First-principles data

[HSE06] SrAs2S4 (P1, no. 1): calculated band gap = 2.09 eV
[r2SCAN+rVV10] Ca2TeS (R-3m, no. 166): calculated band gap = 1.68 eV
[HSE06] CrTaO4 (P2/c, no. 13): calculated band gap = 3.96 eV; vs measured: CrTaO4 (alloy, P42/mnm): band gap 2.82 eV (UV-vis diffuse reflectance)
[HSE06] Zr9VO20 (P1, no. 1): calculated band gap = 3.19 eV